According to SevenNet-l3i5 (machine-learned potential), TiHfSr3O7 in I4mm, tetragonal has a volume of 14.2 Å³ per atom.
According to GGA-PBEsol, PdNi3GeSi3 in Pm (-1% biaxial strain in the (100) plane) has a volume of 12.7 Å³ per atom.
According to r²SCAN, zinc metasilicate in Imm2, orthorhombic (Imm2 starting structure) has a volume of 8.7 Å³ per atom. Measurements on ZnSiO3 (C2/c) find a volume of 11.05 Å³/atom (diffraction).
According to GGA-PBEsol, Co3TaTi2 in Cm, monoclinic (-2.4% uniaxial strain parallel to [001]) has a volume of 13.1 Å³ per atom.